First-principles data

At the r2SCAN level, ordered CaSe0.5S0.5 in P4/mmm shows a cell volume per atom of 24.7 Å³/atom. At the PBEsol level, ordered PbTe0.75S0.25 in Pm-3m shows a cell volume per atom of 31.8 Å³/atom. According to r2SCAN+D3(BJ)-ATM, WMoS4 in P-6m2 has a cell volume per atom of 18.2 Å³/atom. According to PBEsol, Pt3Te4S2 in R3 has a cell volume per atom of 21.9 Å³/atom. According to r2SCAN, ordered In0.5Ga0.5As in Cm has a cell volume per atom of 25.6 Å³/atom. According to r2SCAN, NiPtCo2Al8 in P422 has a cell volume per atom of 14.4 Å³/atom. According to PBE+D3(BJ), Bi5SbTe5Se in P3m1 has a cell volume per atom of 32.4 Å³/atom. At the PET-OMAD-S (machine-learned potential) level, Li4ClF3 in Pm-3m shows a cell volume per atom of 10.6 Å³/atom. According to MACE-MPA-0 (machine-learned potential), zincblende zinc telluride has a cell volume per atom of 29.9 Å³/atom. When ZnTe (F-43m) is measured, the volume is 28.22 Å³/atom (diffraction). At the PBEsol level, NaCl-type scandium monocarbide shows a cell volume per atom of 12.5 Å³/atom. According to r2SCAN, rocksalt scandium(III) nitride in Fm-3m has a cell volume per atom of 11.5 Å³/atom. Experimentally, it has a volume of 10.94 Å³/atom (diffraction). At the r2SCAN level, ordered Zr0.25Ti0.75O2 in I-42m shows a cell volume per atom of 10.3 Å³/atom. According to PET-OMat-S (machine-learned potential), GaAl3AsSb3 in R3m has a cell volume per atom of 28.4 Å³/atom. According to PBE, W2TiMoSi8 in P-1 has a cell volume per atom of 13.8 Å³/atom. At the r2SCAN level, NaHgAs in P4/nmm shows a cell volume per atom of 24.0 Å³/atom. At the MACE-MPA-0 (machine-learned potential) level, TaSnS2 in P63/mmc shows a cell volume per atom of 21.6 Å³/atom. As measured, TaSnS2 (P63/mmc) has a volume of 20.49 Å³/atom (diffraction). At the r2SCAN level, Y4Sb2S3 in P-6m2 shows a cell volume per atom of 27.6 Å³/atom. At the PBEsol level, O3-type NaCrS2 in R-3m shows a cell volume per atom of 17.4 Å³/atom. As measured, NaCrS2 (R-3m) has a volume of 17.67 Å³/atom (4 K, diffraction). At the PBE level, titanium in Cmcm shows a cell volume per atom of 17.3 Å³/atom. In the lab, Ti (P63/mmc) shows a volume of 17.66 Å³/atom (diffraction). At the PBE level, InGaP2 in R-3m shows a cell volume per atom of 19.2 Å³/atom. At the PET-MAD-S 1.6 (machine-learned potential) level, Na8Tl2Cl3F5Br2 in Pm shows a cell volume per atom of 20.2 Å³/atom. At the SevenNet-l3i5 (machine-learned potential) level, hexagonal-diamond germanium in P63/mmc shows a cell volume per atom of 23.9 Å³/atom. In the lab, Ge (Fd-3m) shows a volume of 22.63 Å³/atom (diffraction). According to GFN1-xTB (tight binding), Ga5AlN6 in P31m has a cell volume per atom of 12.8 Å³/atom. At the PBE level, ordered Ge1.5Si5.5C in Cm shows a cell volume per atom of 18.4 Å³/atom.